Computed values

Crystal	Space group	System	Theory	Remark	Result	experiment
VSeS	Pm	↑↓↑↓ spin stacking of (001) planes	v2-sregTM	-	near-Fermi-level density of states (DOS, window half-width ≈ 0.4 eV) 0.466 states/eV per atom; spin polarization around the Fermi energy -29.28 %; largest single-site spin moment (m_max) 0.829 μB	-
Pt3Ti2S4Se6	P3m1	at 2 GPa	mBEEF	-	near-Fermi-level density of states (DOS, window half-width ≈ 0.4 eV) 0.289 states/eV per atom	-
tungsten mononitride	P63mc	-	r2SCAN	-	near-Fermi-level density of states (DOS, window half-width ≈ 0.4 eV) 0.361 states/eV per atom	-
Ni9TiZrY	R3m	+2% equibiaxial strain in (0001)	HISS	-	near-Fermi-level density of states (DOS, window half-width ≈ 0.4 eV) 0.589 states/eV per atom	-
CuZnPd2Pt4Mg8	P2/m	-	LDA	-	near-Fermi-level density of states (DOS, window half-width ≈ 0.4 eV) 0.340 states/eV per atom	-
Rh2USi2	Fmmm	+0.75% equibiaxial strain in (110)	r2SCAN	-	near-Fermi-level density of states (DOS, window half-width ≈ 0.4 eV) 0.574 states/eV per atom; largest single-site spin moment (m_max) 2.257 μB	unstrained Rh2USi2 (I4/mmm): ordered moment = 1.96 μB (powder, for U, 4.2 K, neutron diffraction)
Al2In4N3As3	P3m1	at 3 GPa	r²SCAN+D4	-	near-Fermi-level density of states (DOS, window half-width ≈ 0.4 eV) 0.100 states/eV per atom	-
TaHf3S2Te5Se	Pm	-1.5% equibiaxial strain in (010)	r²SCAN+D3(BJ)	-	near-Fermi-level density of states (DOS, window half-width ≈ 0.4 eV) 0.358 states/eV per atom; E(ε) − E(0) 2.834 meV atom⁻¹; average in-plane stress (tensile positive) -1.154 GPa	-
CdPt2Cr	P4/mmm	keeping the CrPt2Ag lattice	BEEF-vdW	-	near-Fermi-level density of states (DOS, window half-width ≈ 0.4 eV) 0.723 states/eV per atom; largest single-site spin moment (m_max) 2.412 μB	-
SnHf3Se7Te	P3m1	+0.8% equibiaxial strain in (0001)	LDA	doubtful: the average over energy may be far from the value at the Fermi level itself, and can even change the other way	near-Fermi-level density of states (DOS, window half-width ≈ 0.4 eV) 0.174 states/eV per atom	-
AgPd8Ge2	C2/m	-	PBEsol	-	near-Fermi-level density of states (DOS, window half-width ≈ 0.4 eV) 0.487 states/eV per atom	-
InAg6Ni3Sb	Cm	-	LDA	-	near-Fermi-level density of states (DOS, window half-width ≈ 0.4 eV) 0.530 states/eV per atom	-
Al5NbTi6	P2/m	at 12 GPa	PBEsol	-	near-Fermi-level density of states (DOS, window half-width ≈ 0.4 eV) 0.760 states/eV per atom	-
CrPdSe4	P2/m	ferromagnetic	LDA	-	near-Fermi-level density of states (DOS, window half-width ≈ 0.4 eV) 0.489 states/eV per atom; spin polarization around the Fermi energy 33.68 %; largest single-site spin moment (m_max) 2.573 μB	-
MnPd8	I4/mmm	ferromagnetic	HSE06	-	near-Fermi-level density of states (DOS, window half-width ≈ 0.4 eV) 0.460 states/eV per atom; spin polarization around the Fermi energy -53.16 %; largest single-site spin moment (m_max) 4.393 μB	-
Sc8Ge2N2Se3S	C2/m	-	BEEF-vdW	-	near-Fermi-level density of states (DOS, window half-width ≈ 0.4 eV) 0.360 states/eV per atom	-